DFT results

When RbInS2 (C2/c) is measured, a = 11.065, b = 11.064, c = 15.58 Å (single crystal, 153 K, single-crystal X-ray diffraction, on the paper's own axes). At the BEEF-vdW level, RbInS$_2$ (C2/c) shows an a-axis lattice constant of 11.353 Å, a unit cell dimension b of 11.353 Å, a lattice constant c of 15.981 Å and a β of 100.25 deg.

In the lab, BaO (Fm-3m) shows a = 5.5 Å (fcc). At the revPBE+D3 level, rock-salt barium oxide shows an a-axis lattice constant of 5.541 Å.

In the lab, HoPO4 (I41/amd) shows a formation enthalpy of -1972 kJ/mol (powder, 298.15 K, oxide-melt solution calorimetry). According to PBE, xenotime holmium phosphate has a formation enthalpy of -3.0 eV/atom.

Measurements on LuMnO3 (P63cm) find an ordered moment of 3.7 μB (hexagonal YMnO3 type, for Mn, neutron diffraction). According to r2SCAN, hexagonal lutetium manganite (P6$_3$cm) has a site-resolved spin magnetic moment of Mn of 3.18 Bohr magnetons.

As measured, NiCO3 (R-3c) has a = 4.609, c = 14.737 Å (gaspeite). At the HSEsol level, NiCO$_3$ (nickel carbonate) (R$\bar{3}$c) shows an a-axis lattice constant of 4.557 Å and a lattice constant c of 14.514 Å.

In experiments on Na2SO4 (Fddd), the formation enthalpy is -1387.1 kJ/mol (orthorhombic, 298 K). According to PBE+D3, sodium sulfate-V has a formation enthalpy of -1.9 eV/atom.

According to HSEsol, TlInP$_2$Se$_6$ (P$\bar{1}$) has a theoretical minimum direct band gap of 2.37 eV.

According to PBE, Tl2Hg3Se4 (C2/c) has an a-axis lattice constant of 12.615 Å, a unit cell dimension b of 6.973 Å, a lattice constant c of 14.160 Å and a β of 113.38 deg.

Measurements on RbF (Fm-3m) find a zone-centre TO phonon of 156 cm⁻¹ (infrared reflectivity oscillator fit). At the rev-vdW-DF2 level, B1 rubidium fluoride shows a TO phonon frequency at Γ of 157 cm-1.

According to SCAN, Ag$_2$PdO$_2$ (Immm) has a formation enthalpy of -0.3 eV/atom.

According to BEEF-vdW, EuCdGeS$_4$ (Ama2) has a site-resolved spin magnetic moment of Eu of 6.86 Bohr magnetons.

According to HSE06+D3, zinc-blende beryllium sulfide (F$\bar{4}$3m) has a theoretical minimum direct band gap of 6.85 eV.

According to HSE06 with spin-orbit coupling, antifluorite potassium telluride (at the r2SCAN+rVV10 geometry) has a theoretical energy band gap of 2.8 eV.

In experiments on Cs3Bi2Br9 (P-3m1), a = 7.972, c = 9.867 Å (X-ray diffraction). At the B3LYP level, Cs3Bi2Br9 (P-3m1) shows an a-axis lattice constant of 8.357 Å and a lattice constant c of 10.272 Å.

As measured, CuAl2 (I4/mcm) has a = 6.07, c = 4.87 Å (θ (tetragonal), precipitate in Al alloy matrix). At the BEEF-vdW level, khatyrkite (copper dialuminide) shows an a-axis lattice constant of 6.092 Å and a lattice constant c of 4.843 Å.

Experiment gives Cu3PS4 (Pmn21) a = 7.282, b = 6.339, c = 6.075 Å (diffraction, on the paper's own axes). According to RPBE, enargite-type copper thiophosphate has an a-axis lattice constant of 7.389 Å, a unit cell dimension b of 6.432 Å and a lattice constant c of 6.155 Å.